Relaxed structures from a DFT study of interstitial Ti in BeO (P63mc)

They can include metastable forms and reference structures, such as a clean host or a free molecule. Learned potentials proposed many of the starting structures, and made any amorphous part.

A periodic cell (Be112O112Ti, charge +2, net moment 2 μB), relaxed in r2SCAN:
225
Lattice="-1.3454 11.6517 -4.3705 -9.4179 6.991 4.3705 9.4179 -2.3303 8.741" pbc="T T T"
O -1.345 8.549 -2.722
O -2.7 10.877 -2.724
O 0.004 10.874 -2.713
O -4.005 13.213 -2.715
Be -1.335 10.095 -2.189
Be -2.646 12.428 -2.173
O 0 3.108 -0.529
O -1.347 5.436 -0.532
O -2.685 7.788 -0.534
O -0.007 7.766 -0.537
O -4.045 10.105 -0.544
O -1.353 10.103 -0.545
O 1.351 10.101 -0.51
O -5.358 12.432 -0.476
O -2.686 12.431 -0.529
O -6.727 14.76 -0.516
Be 0.045 1.556 0.005
Be -1.336 3.888 0.001
Be -2.671 6.246 0.008
Be -0.001 6.206 -0.007
Be -4.033 8.545 0.009
Be 1.341 8.524 -0.029
Be -1.346 8.553 -0.005
Be -5.369 10.867 0.043
Be -2.689 10.88 0.003
Be -0.019 10.887 -0.026
Be -6.727 13.22 0.044
Be -4.003 13.219 0.049
Be -8.078 15.543 0.018
O -1.345 3.88 1.65
O -0.007 6.193 1.641
O 2.69 6.2 1.647
O -1.354 8.543 1.649
O 1.331 8.503 1.616
O 4.051 8.502 1.617
O -2.711 10.876 1.645
O -0.044 10.886 1.613
O 0.015 1.553 1.655
O -4.036 3.881 1.66
O 1.344 3.879 1.652
O -5.38 6.214 1.655
O -2.689 6.216 1.659
O -6.724 8.541 1.664
O -4.04 8.545 1.652
O -8.074 10.872 1.664
O -5.387 10.871 1.663
O -9.424 13.209 1.669
O -6.728 13.205 1.664
O -4.032 13.207 1.67
O -1.35 13.205 1.654
O -8.074 15.538 1.662
O -5.38 15.537 1.662
O 2.691 10.872 1.785
Be 2.691 7.742 2.127
Be 1.212 10.032 2.086
Be 4.168 10.032 2.086
Be 1.358 0.779 2.184
Be -2.671 3.132 2.198
Be 0.007 3.106 2.188
Be 2.69 3.106 2.184
Be -1.35 5.43 2.186
Be 1.342 5.424 2.177
Be 4.038 5.423 2.178
Be -4.035 5.453 2.2
Be -0.037 7.727 2.151
Be -5.379 7.767 2.198
Be -2.702 7.765 2.189
Be -6.729 10.094 2.205
Be -4.046 10.094 2.197
Be -1.387 10.095 2.176
Be -8.076 12.428 2.199
Be -5.381 12.427 2.199
Be -2.692 12.425 2.193
Be -0.012 12.434 2.171
Be -9.422 14.763 2.192
Be -6.727 14.76 2.189
Be -4.032 14.76 2.192
Be -8.069 17.091 2.191
O 1.039 9.923 3.716
O 4.341 9.924 3.715
O 1.344 0.782 3.829
O -2.692 3.1 3.843
O -0.001 3.105 3.837
O 2.69 3.108 3.834
O 5.379 3.107 3.834
O -6.72 5.434 3.845
O -4.039 5.432 3.844
O -1.358 5.414 3.839
O 1.344 5.431 3.835
O 4.037 5.431 3.838
O -0.062 7.688 3.818
O 5.444 7.689 3.819
O -8.049 7.765 3.844
O -5.38 7.762 3.843
O -2.711 7.757 3.84
O 2.691 7.769 3.816
O -6.733 10.095 3.844
O -4.061 10.093 3.841
O -1.428 10.089 3.832
O -8.074 12.426 3.838
O -5.383 12.424 3.838
O -2.692 12.424 3.838
O 0.015 12.415 3.835
O -6.727 14.75 3.83
O -4.031 14.756 3.834
O 4.038 0.769 3.862
Ti 2.689 10.885 3.975
Be 1.232 8.441 4.242
Be 4.149 8.441 4.243
Be -5.378 15.515 4.342
Be 4.036 -0.776 4.365
Be 0.006 1.558 4.373
Be 2.679 1.563 4.353
Be 5.395 1.562 4.353
Be -4.03 3.889 4.388
Be -1.345 3.875 4.375
Be 1.343 3.875 4.365
Be 4.034 3.874 4.368
Be -8.057 6.214 4.376
Be -5.379 6.215 4.38
Be -2.698 6.205 4.373
Be -0.023 6.165 4.367
Be 2.691 6.178 4.358
Be 5.405 6.165 4.368
Be -6.715 8.542 4.378
Be -4.049 8.54 4.377
Be -1.388 8.53 4.359
Be 6.77 8.532 4.36
Be -8.073 10.874 4.375
Be -5.394 10.871 4.375
Be -2.737 10.872 4.374
Be -0.121 10.86 4.364
Be -6.728 13.193 4.363
Be -4.037 13.197 4.363
Be -1.358 13.208 4.369
Be 2.69 9.353 5.622
O 2.668 1.579 6
O 5.406 1.578 5.999
O -1.346 3.883 6.023
O 1.332 3.888 6.018
O 4.038 3.881 6.026
O 6.735 3.895 6.019
O -5.38 6.213 6.034
O -2.691 6.212 6.027
O 0.004 6.22 6.022
O 2.69 6.187 6.025
O 5.376 6.218 6.026
O -6.718 8.542 6.03
O -4.038 8.541 6.029
O -1.336 8.544 6.016
O 1.402 8.577 6.018
O 3.979 8.577 6.018
O -5.387 10.871 6.023
O -2.705 10.867 6.024
O -0.032 10.884 6.027
O -4.03 13.183 6.012
O -1.347 13.207 6.02
O 1.344 13.204 6.031
O -2.682 15.534 6.019
O 2.691 10.818 6.16
Be 6.739 0.783 6.542
Be 4.037 0.927 6.489
Be -4 14.717 6.522
Be -0.008 3.103 6.558
Be 2.672 3.135 6.557
Be 5.402 3.135 6.557
Be 8.071 3.109 6.566
Be -4.038 5.438 6.561
Be -1.352 5.428 6.555
Be 1.325 5.413 6.564
Be 4.051 5.412 6.567
Be 6.741 5.439 6.561
Be -0.052 7.739 6.573
Be 5.434 7.739 6.574
Be -5.381 7.765 6.561
Be -2.7 7.764 6.551
Be -4.05 10.096 6.557
Be -1.389 10.093 6.567
Be -2.691 12.416 6.555
Be -0.021 12.456 6.568
Be 2.691 12.485 6.598
Be -1.337 14.76 6.558
Be 2.691 7.595 6.683
Be 1.19 10.197 6.713
Be 4.191 10.196 6.713
O 8.154 -1.561 8.203
O 6.712 0.763 8.204
O 4.036 1.115 8.152
O -0.002 3.105 8.209
O 2.657 3.175 8.209
O 5.416 3.175 8.209
O -4.04 5.441 8.231
O -1.337 5.437 8.198
O 1.339 5.453 8.21
O 4.035 5.453 8.211
O -2.682 7.773 8.195
O 0.005 7.775 8.198
O 2.689 7.76 8.24
O -1.347 10.095 8.211
O -2.677 12.407 8.206
O 0.002 12.424 8.214
O -1.324 14.75 8.208
O 1.321 10.102 8.265
Be 6.846 -0.792 8.734
Be -1.344 3.882 8.735
Be 4.039 3.908 8.747
Be -2.67 6.223 8.715
Be 0 6.215 8.745
Be -1.349 8.549 8.747
Be -2.693 10.868 8.742
Be -1.343 13.202 8.743
Be 2.645 1.661 8.758
Be 5.428 1.661 8.758
Be 1.324 3.909 8.751
Be 2.689 6.19 8.781
Be 1.33 8.537 8.785
Be -0.033 10.89 8.79
O 1.346 3.888 10.4
O -2.647 6.226 10.354
O 0.017 6.22 10.388
O -1.34 8.548 10.393
Be 2.692 3.125 10.942
Be -1.304 5.436 10.917
Be 1.354 5.438 10.941
Be 0.001 7.768 10.938

A periodic cell (Be112O112Ti, net moment 2 μB), relaxed in r2SCAN with forces of up to 0.13 eV/Å left:
225
Lattice="-1.3454 11.6517 -4.3705 -9.4179 6.991 4.3705 9.4179 -2.3303 8.741" pbc="T T T"
O -2.633 10.904 -2.792
O -1.335 8.554 -2.723
O 0.018 10.872 -2.717
O -4.022 13.202 -2.726
Be -1.328 10.106 -2.193
Be -2.674 12.434 -2.194
O -3.854 10.195 -0.729
O 0.002 3.111 -0.527
O -1.341 5.437 -0.526
O -2.656 7.791 -0.531
O 0.006 7.772 -0.525
O -1.301 10.111 -0.538
O 1.351 10.092 -0.525
O -5.341 12.436 -0.529
O -2.655 12.454 -0.539
O -6.721 14.755 -0.526
Be -4.159 8.644 -0.21
Be -5.356 10.708 -0.234
Be -0.002 1.556 0.009
Be -1.351 3.884 0.003
Be -2.695 6.232 -0.008
Be -0.008 6.222 0.005
Be 1.345 8.541 0.005
Be -1.349 8.556 -0.002
Be -2.633 10.904 -0.037
Be 0.017 10.875 0.002
Be 2.687 10.867 0.006
Be -6.709 13.186 -0.005
Be -4.025 13.189 0.002
Be -8.071 15.524 0.005
Be -5.376 15.517 0.006
Be -9.413 17.857 0.009
Be 1.314 3.904 0.057
Be -5.358 9.347 1.252
O 0.011 1.565 1.653
O -4.03 3.861 1.663
O -1.35 3.885 1.654
O 1.331 3.896 1.682
O -5.371 6.191 1.661
O -2.703 6.224 1.658
O -0.007 6.215 1.655
O 2.684 6.213 1.663
O 1.343 8.541 1.654
O 4.034 8.538 1.651
O -1.357 8.551 1.659
O -8.082 10.89 1.663
O -2.671 10.877 1.663
O 0.006 10.869 1.653
O 2.693 10.867 1.65
O -9.428 13.216 1.667
O -6.719 13.184 1.662
O -4.032 13.186 1.667
O -1.343 13.192 1.652
O -8.069 15.526 1.658
O -5.381 15.52 1.66
O -4.068 8.584 1.829
O -6.665 8.577 1.888
O -5.359 10.823 1.86
Be 1.347 0.773 2.197
Be -2.684 3.094 2.195
Be -0.008 3.11 2.198
Be 2.682 3.104 2.198
Be -4.021 5.407 2.195
Be -1.353 5.437 2.185
Be 1.338 5.447 2.204
Be 4.031 5.444 2.201
Be -2.682 7.766 2.207
Be -0.01 7.768 2.178
Be 2.687 7.764 2.188
Be -1.323 10.096 2.193
Be 1.35 10.098 2.18
Be 4.037 10.095 2.18
Be -5.375 12.429 2.214
Be -2.678 12.432 2.194
Be 0.003 12.419 2.188
Be -8.085 12.451 2.198
Be -6.726 14.747 2.19
Be -4.039 14.744 2.191
Be -9.421 14.766 2.197
Be -8.071 17.076 2.202
Be -5.37 7.627 2.359
Be -6.841 10.175 2.369
Be -3.899 10.171 2.379
O 1.354 0.776 3.842
O 4.036 0.769 3.848
O -2.683 3.102 3.845
O -0.003 3.109 3.838
O 2.682 3.095 3.827
O 5.389 3.098 3.835
O -6.721 5.43 3.843
O -4.035 5.423 3.848
O -1.354 5.429 3.833
O 4.028 5.438 3.846
O -0.016 7.764 3.815
O 2.686 7.762 3.838
O 5.396 7.773 3.808
O -1.343 10.093 3.848
O 1.345 10.102 3.82
O 4.039 10.1 3.82
O -0.002 12.415 3.838
O -4.05 14.743 3.842
O -6.732 14.751 3.842
O 1.343 5.441 3.852
O -5.372 7.728 3.94
O -8.08 7.759 3.864
O -2.686 7.756 3.863
O -6.753 10.117 3.948
O -8.077 12.432 3.851
O -5.386 12.433 3.872
O -2.699 12.403 3.85
O -4.009 10.101 3.951
Be 4.034 3.856 4.34
Be 5.396 6.218 4.337
Be 1.319 8.553 4.33
Be 4.049 8.552 4.33
Be 6.754 8.557 4.331
Be 2.693 1.546 4.375
Be 5.381 1.545 4.376
Be 0.012 1.56 4.371
Be -1.347 3.878 4.375
Be 1.342 3.872 4.36
Be -5.377 6.171 4.425
Be -2.692 6.201 4.382
Be -0.018 6.217 4.357
Be 2.683 6.212 4.387
Be -6.739 8.53 4.422
Be -4.018 8.524 4.432
Be -1.346 8.539 4.381
Be -5.381 10.892 4.432
Be -2.662 10.878 4.433
Be 0.005 10.87 4.373
Be 2.692 10.863 4.37
Be 5.392 10.861 4.365
Be -6.732 13.208 4.387
Be -4.037 13.199 4.386
Be -1.356 13.173 4.376
Be 1.345 13.186 4.369
Be -5.39 15.526 4.374
Be -2.709 15.52 4.361
O 4.036 3.812 5.948
O 1.281 8.577 5.939
O 4.062 8.563 5.95
O 6.728 -0.784 6.021
O 2.69 1.532 6.024
O 5.388 1.528 6.02
O 1.337 3.844 5.992
O -1.35 3.873 6.027
O 6.723 3.882 6.029
O -2.707 6.205 6.027
O -0.041 6.22 5.991
O 5.414 6.221 5.954
O -6.727 8.538 6.049
O -1.361 8.546 6.029
O -0.012 10.884 6.02
O 2.692 10.864 6.025
O -4.034 13.201 6.031
O -1.343 13.203 6.023
O 1.347 13.196 6.024
O -2.684 15.535 6.011
O -5.381 6.192 6.052
O 2.674 6.204 6.081
O -4.036 8.535 6.058
O -5.381 10.879 6.06
O -2.68 10.878 6.055
Be 4.117 5.351 6.447
Be 5.442 7.796 6.434
Be 2.655 7.878 6.434
Be 2.691 3.087 6.538
Be 1.249 5.379 6.519
Be -0.014 7.769 6.539
Be -4.031 14.759 6.543
Be -1.341 14.756 6.548
Be 4.039 0.763 6.559
Be 6.729 0.764 6.559
Be -0.009 3.083 6.556
Be 5.39 3.074 6.553
Be 8.067 3.109 6.567
Be -4.039 5.42 6.572
Be -1.372 5.43 6.558
Be 6.741 5.444 6.563
Be -5.382 7.755 6.578
Be -2.693 7.758 6.573
Be -4.029 10.094 6.575
Be -1.342 10.097 6.575
Be 1.327 10.115 6.553
Be 4.053 10.1 6.56
Be -2.683 12.43 6.567
Be -0.004 12.429 6.561
Be 2.694 12.414 6.566
O 4.325 5.133 7.988
O 2.569 8.174 7.97
O 1.048 5.261 8.108
O 8.084 -1.548 8.187
O 6.745 0.747 8.207
O 4.039 0.758 8.211
O -0.043 3.033 8.205
O 5.435 3.003 8.209
O 2.686 3.087 8.2
O -4.055 5.426 8.215
O -1.426 5.427 8.206
O -2.697 7.762 8.216
O -0.013 7.764 8.202
O -1.353 10.1 8.222
O 1.287 10.192 8.211
O -2.683 12.426 8.201
O -0.013 12.452 8.21
O -1.332 14.76 8.188
Ti 2.76 6.262 8.448
Be 5.406 1.502 8.749
Be 1.284 3.82 8.727
Be 4.106 3.776 8.713
Be -2.724 6.208 8.746
Be -0.082 6.183 8.728
Be -1.356 8.543 8.745
Be 1.291 8.655 8.712
Be -2.695 10.875 8.749
Be -1.347 13.217 8.741
Be -0.027 10.916 8.754
O 1.358 3.889 10.388
O 0.015 6.216 10.389
O -1.347 8.543 10.397
Be 2.69 3.086 10.928
Be -1.343 5.436 10.917
Be -0.014 7.77 10.929
Be 1.341 5.43 10.958

A periodic cell (Be112O112Ti, charge -4, net moment 2 μB), relaxed in r2SCAN with forces of up to 0.14 eV/Å left:
225
Lattice="-1.3454 11.6517 -4.3705 -9.4179 6.991 4.3705 9.4179 -2.3303 8.741" pbc="T T T"
O -4.005 13.242 -2.754
O -1.376 8.557 -2.699
O -2.649 10.914 -2.74
O 0.008 10.869 -2.702
Be -1.332 10.113 -2.178
Be -2.68 12.449 -2.193
O -3.703 9.965 -0.608
O -5.37 12.712 -0.629
O -0.017 3.105 -0.518
O -1.34 5.432 -0.531
O -2.637 7.71 -0.53
O 0.015 7.779 -0.541
O -1.257 10.108 -0.533
O 1.374 10.111 -0.536
O -2.683 12.442 -0.539
O -6.75 14.828 -0.528
Ti -5.639 10.665 -0.403
Be 0.025 1.544 -0.024
Be -1.338 3.87 -0.02
Be -2.695 6.187 -0.014
Be -0.001 6.219 -0.021
Be -3.984 8.512 0.031
Be -1.339 8.548 -0.022
Be 1.359 8.557 -0.027
Be -2.624 10.875 0.007
Be 0.03 10.891 -0.005
Be -6.743 13.245 -0.016
Be -4.039 13.239 -0.01
Be -8.091 15.553 0.023
O -1.35 3.883 1.62
O 1.321 3.894 1.648
O -2.713 6.208 1.631
O -0.019 6.228 1.608
O 2.694 6.228 1.621
O -1.352 8.557 1.622
O 1.35 8.562 1.605
O 4.053 8.559 1.614
Be -6.792 10.058 1.556
O -0.004 10.879 1.642
O 2.696 10.877 1.626
O -4.042 13.209 1.645
O -1.35 13.217 1.649
O -5.384 15.534 1.649
O 0.004 1.567 1.661
O -4.034 3.861 1.653
O -5.382 6.148 1.703
O -4.002 8.526 1.694
O -5.383 10.881 1.733
O -2.682 10.883 1.655
O -8.178 10.969 1.746
O -9.464 13.247 1.665
O -6.741 13.226 1.654
O -8.086 15.538 1.669
O -6.622 8.47 1.938
Be 2.685 3.106 2.144
Be -1.376 5.427 2.118
Be 1.334 5.433 2.12
Be 4.048 5.426 2.15
Be -0.01 7.79 2.12
Be 2.701 7.79 2.13
Be 1.353 0.784 2.172
Be -2.678 3.115 2.182
Be 0 3.116 2.167
Be -4.039 5.414 2.197
Be -2.68 7.765 2.189
Be -4.084 10.097 2.184
Be -1.357 10.101 2.184
Be 1.345 10.116 2.152
Be 4.052 10.115 2.15
Be -5.408 12.392 2.169
Be -2.705 12.429 2.171
Be -0.012 12.432 2.182
Be -8.094 12.458 2.216
Be -9.446 14.774 2.19
Be -6.728 14.757 2.176
Be -4.034 14.752 2.173
Be -8.074 17.095 2.189
Be -5.321 7.728 2.31
O -1.405 5.416 3.714
O 1.323 5.438 3.728
O -0.019 7.796 3.721
O 2.7 7.812 3.744
O 1.341 0.787 3.838
O 4.024 0.783 3.841
O -0.007 3.117 3.826
O 2.664 3.113 3.816
O 5.36 3.111 3.833
O -2.665 3.152 3.829
O -4.033 5.435 3.846
O 4.05 5.429 3.762
O -2.675 7.759 3.838
O 5.375 7.781 3.806
O -1.354 10.095 3.831
O 1.335 10.124 3.775
O 4.041 10.12 3.791
O -5.381 12.446 3.838
O -2.705 12.419 3.824
O -0.018 12.409 3.838
O -6.712 14.776 3.824
O -4.018 14.769 3.823
O -6.71 5.436 3.903
O -8.094 7.741 3.9
O -5.328 7.732 3.926
O -4.032 10.084 3.852
O -8.072 12.462 3.854
O -6.74 10.1 3.995
Be -0.073 6.226 4.176
Be 2.708 6.212 4.206
Be -1.343 3.906 4.347
Be 1.34 3.9 4.338
Be -6.753 8.559 4.312
Be 1.307 8.561 4.273
Be 4.059 8.58 4.317
Be -5.422 10.849 4.342
Be -8.052 10.852 4.339
Be 2.68 10.866 4.341
Be -5.357 15.55 4.345
Be 4.06 -0.764 4.356
Be -0.002 1.569 4.365
Be 2.678 1.574 4.368
Be 5.361 1.564 4.37
Be -4.035 3.89 4.365
Be 4.009 3.888 4.41
Be -8.082 6.235 4.367
Be -5.371 6.205 4.415
Be -2.691 6.212 4.356
Be 5.328 6.219 4.391
Be -4.022 8.545 4.401
Be -1.336 8.535 4.394
Be 6.719 8.564 4.37
Be -2.711 10.862 4.369
Be -0.015 10.863 4.372
Be 1.352 13.149 4.374
Be -6.718 13.209 4.352
Be -4.042 13.207 4.353
Be -1.371 13.179 4.374
O -0.213 6.166 5.678
O 2.687 6.224 5.728
O 1.281 8.604 5.843
O 4.124 8.651 5.949
O 2.659 1.535 6.018
O 5.367 1.528 6.014
O 4.011 3.759 5.981
O -1.36 3.868 6.004
O 1.326 3.933 6.012
O 6.682 3.903 6.028
O -2.73 6.214 6.009
O 5.353 6.252 6.017
O -4.042 8.55 6.042
O -1.379 8.56 6.016
O -5.374 10.882 6.025
O -2.717 10.877 6.016
O -0.027 10.877 6.013
O 2.674 10.888 5.975
O 1.351 13.146 6.032
O -4.037 13.219 5.997
O -1.388 13.158 6.025
O -2.675 15.539 6.013
O -5.379 6.202 6.054
O -6.725 8.528 6.053
Be 1.269 5.601 6.202
Be 2.683 7.864 6.296
Be 4.022 0.786 6.536
Be 5.322 3.117 6.543
Be -1.353 5.446 6.482
Be 5.471 7.755 6.543
Be 4.035 10.193 6.52
Be -4.024 14.768 6.533
Be 6.708 0.784 6.55
Be 0.013 3.138 6.558
Be 2.698 3.147 6.555
Be 8.032 3.132 6.567
Be -4.032 5.439 6.558
Be 6.658 5.443 6.574
Be -5.39 7.776 6.556
Be -2.678 7.783 6.558
Be -4.053 10.103 6.563
Be -1.363 10.085 6.563
Be 1.339 10.068 6.559
Be -2.72 12.412 6.56
Be -0.022 12.413 6.563
Be 2.684 12.41 6.566
Be -1.379 14.691 6.622
Be 0.132 7.672 6.678
Be 3.812 6.079 6.902
O 1.023 6.513 7.376
Be 2.162 7.27 8.011
O 8.064 -1.554 8.195
O 4.039 0.75 8.189
O 6.728 0.758 8.197
O 2.711 3.008 8.225
O 5.412 3.023 8.209
O 0.01 3.073 8.217
O -4.009 5.448 8.2
O -1.292 5.45 8.161
O -2.724 7.787 8.209
O -1.43 10.209 8.215
O 1.265 10.301 8.199
O -2.738 12.46 8.214
O -0.049 12.5 8.217
O 4.183 5.233 8.29
O -0.14 8.087 8.309
O -1.393 14.751 8.252
Be 6.744 -0.774 8.722
Be 5.393 1.512 8.735
Be -1.304 3.91 8.726
Be -2.627 6.237 8.719
Be 0.201 6.195 8.673
Be -0.069 10.955 8.746
Be 4.072 3.763 8.756
Be -1.433 8.658 8.787
Be 1.244 8.773 8.803
Be -2.754 10.919 8.752
Be -1.395 13.227 8.769
Be 1.391 3.688 8.9
O 1.532 5.164 8.975
Be 2.938 5.945 9.058
O -2.68 6.217 10.371
O -0.029 6.264 10.424
O -1.421 8.593 10.437
O 1.332 3.629 10.579
Be 1.371 5.345 10.632
Be -1.313 5.462 10.912
Be -0.029 7.79 10.93
Be 2.707 3.032 11.011

A periodic cell (Be112O112Ti, charge -3, net moment 1 μB), relaxed in r2SCAN with forces of up to 0.11 eV/Å left:
225
Lattice="-1.3454 11.6517 -4.3705 -9.4179 6.991 4.3705 9.4179 -2.3303 8.741" pbc="T T T"
O -4.012 13.235 -2.754
O -1.364 8.555 -2.709
O -2.664 10.892 -2.742
O 0.005 10.869 -2.704
Be -1.332 10.112 -2.189
Be -2.687 12.438 -2.198
O -3.79 9.938 -0.625
O -5.399 12.724 -0.633
O -0.021 3.106 -0.514
O -1.339 5.432 -0.529
O -2.636 7.708 -0.542
O 0.013 7.783 -0.539
O -1.287 10.105 -0.541
O 1.365 10.112 -0.536
O -2.707 12.427 -0.542
O -6.749 14.841 -0.529
Ti -5.607 10.743 -0.383
Be 0.025 1.545 -0.026
Be -1.34 3.869 -0.017
Be -2.687 6.184 -0.01
Be 0.001 6.222 -0.012
Be -3.987 8.47 0.003
Be -1.337 8.546 -0.02
Be 1.359 8.559 -0.024
Be -2.648 10.851 -0.006
Be 0.018 10.889 -0.009
Be -6.766 13.292 -0.004
Be -4.042 13.261 -0.007
Be -8.093 15.564 0.02
Be -6.794 10.059 1.539
O -1.352 3.882 1.624
O -2.71 6.211 1.629
O -0.015 6.229 1.619
O 2.695 6.231 1.623
O -1.351 8.556 1.62
O 1.351 8.562 1.61
O 4.049 8.561 1.619
O -2.695 10.874 1.639
O -0.006 10.886 1.637
O 2.692 10.884 1.629
O -4.048 13.211 1.64
O -1.353 13.217 1.642
O -5.382 15.543 1.647
O -0.005 1.561 1.661
O -4.036 3.866 1.651
O 1.321 3.894 1.653
O -5.381 6.157 1.689
O -4.014 8.52 1.665
O -5.39 10.883 1.727
O -9.459 13.249 1.666
O -6.743 13.233 1.655
O -8.081 15.543 1.668
O -8.182 10.974 1.758
O -6.624 8.469 1.904
Be 2.684 3.108 2.136
Be -1.372 5.43 2.124
Be 1.337 5.434 2.126
Be 4.048 5.432 2.135
Be -0.008 7.79 2.128
Be 2.7 7.789 2.138
Be 1.347 0.784 2.168
Be -2.681 3.118 2.177
Be -0.002 3.112 2.167
Be -4.037 5.42 2.194
Be -2.683 7.769 2.184
Be -4.088 10.09 2.181
Be -1.359 10.101 2.177
Be 1.341 10.115 2.153
Be 4.049 10.114 2.154
Be -5.412 12.398 2.176
Be -2.709 12.426 2.164
Be -0.014 12.438 2.178
Be -8.093 12.463 2.228
Be -9.433 14.776 2.189
Be -6.724 14.768 2.181
Be -4.035 14.758 2.175
Be -8.073 17.099 2.187
Be -5.332 7.733 2.302
O -1.402 5.42 3.722
O 1.333 5.441 3.742
O -0.014 7.797 3.732
O 1.336 0.787 3.837
O 4.023 0.786 3.84
O -0.007 3.116 3.829
O 2.675 3.12 3.827
O 5.353 3.117 3.838
O -2.67 3.152 3.826
O -4.033 5.443 3.841
O 4.056 5.431 3.755
O -2.677 7.766 3.832
O 2.702 7.802 3.763
O 5.374 7.778 3.809
O -4.033 10.083 3.841
O -1.354 10.098 3.822
O 1.335 10.121 3.778
O 4.038 10.109 3.804
O -5.384 12.447 3.836
O -2.704 12.419 3.816
O -0.013 12.412 3.831
O -6.711 14.781 3.826
O -4.017 14.774 3.823
O -6.711 5.442 3.897
O -8.092 7.748 3.899
O -5.333 7.737 3.917
O -8.074 12.467 3.859
O -6.743 10.101 3.992
Be -0.069 6.227 4.189
Be 2.712 6.214 4.219
Be -1.344 3.909 4.348
Be 1.337 3.903 4.34
Be 5.359 6.219 4.342
Be -6.755 8.563 4.313
Be 1.314 8.562 4.292
Be 4.054 8.569 4.328
Be -5.424 10.848 4.336
Be -8.054 10.854 4.34
Be 2.678 10.865 4.34
Be -4.041 13.21 4.346
Be -5.356 15.553 4.347
Be 4.056 -0.764 4.355
Be -0.01 1.562 4.362
Be 2.676 1.572 4.358
Be 5.36 1.562 4.364
Be -4.035 3.905 4.365
Be 4.013 3.897 4.36
Be -8.08 6.242 4.361
Be -5.372 6.212 4.412
Be -2.691 6.219 4.354
Be -4.026 8.546 4.397
Be -1.334 8.539 4.389
Be 6.723 8.562 4.362
Be -2.71 10.863 4.362
Be -0.015 10.863 4.367
Be 1.351 13.149 4.375
Be -6.719 13.214 4.355
Be -1.368 13.181 4.366
O -0.192 6.161 5.695
O 2.751 6.191 5.767
O 1.317 8.598 5.865
O 6.731 -0.767 6.002
O 2.669 1.564 6.013
O 5.351 1.556 6.015
O -1.36 3.87 6.003
O 1.333 3.937 6.021
O 4.017 3.883 6.013
O 6.692 3.898 6.025
O -2.724 6.219 6.007
O 5.381 6.198 5.98
O -4.038 8.551 6.04
O -1.365 8.557 6.014
O 4.124 8.609 5.993
O -5.373 10.883 6.022
O -2.714 10.874 6.01
O -0.023 10.875 6.009
O 2.676 10.887 5.973
O 1.351 13.15 6.028
O -4.033 13.221 5.991
O -1.383 13.159 6.016
O -2.676 15.541 6.011
O -5.379 6.208 6.052
O -6.728 8.531 6.055
Be 1.283 5.609 6.232
Be 2.723 7.789 6.336
Be 4.018 0.786 6.54
Be -1.349 5.449 6.483
Be 5.457 7.72 6.513
Be 4.034 10.198 6.503
Be -2.712 12.412 6.544
Be -4.025 14.772 6.526
Be 6.705 0.787 6.553
Be 0.006 3.139 6.558
Be 2.672 3.137 6.566
Be 5.355 3.109 6.552
Be 8.045 3.126 6.569
Be -4.03 5.447 6.558
Be 6.712 5.432 6.558
Be 3.991 5.481 6.566
Be -5.391 7.778 6.553
Be -2.672 7.784 6.556
Be -4.051 10.103 6.551
Be -1.358 10.084 6.559
Be 1.339 10.073 6.554
Be -0.019 12.414 6.557
Be 2.683 12.417 6.562
Be -1.377 14.695 6.614
Be 0.137 7.689 6.674
O 1.058 6.564 7.379
Be 2.149 7.342 8.062
O 8.064 -1.555 8.196
O 4.038 0.752 8.188
O 6.719 0.76 8.199
O 2.716 3.012 8.217
O 5.408 3.035 8.204
O 0.011 3.074 8.213
O 4.167 5.249 8.226
O -4.009 5.451 8.202
O -1.286 5.458 8.158
O -2.725 7.793 8.211
O -1.427 10.207 8.211
O 1.273 10.305 8.203
O -2.723 12.454 8.196
O -0.043 12.499 8.212
O -1.388 14.753 8.245
O -0.141 8.092 8.322
Be 6.743 -0.776 8.718
Be 5.389 1.515 8.738
Be -1.302 3.915 8.724
Be -2.628 6.241 8.719
Be 0.196 6.215 8.662
Be -2.743 10.917 8.742
Be -0.069 10.959 8.744
Be 4.066 3.775 8.766
Be -1.438 8.66 8.792
Be 1.213 8.804 8.843
Be -1.383 13.229 8.755
Be 1.386 3.692 8.894
O 1.524 5.17 8.943
Be 2.927 5.952 9.007
O -0.028 6.264 10.42
O -1.425 8.592 10.442
O 1.333 3.639 10.566
Be 1.37 5.35 10.611
Be -1.314 5.464 10.91
Be -0.031 7.785 10.937
Be 2.705 3.038 11.005
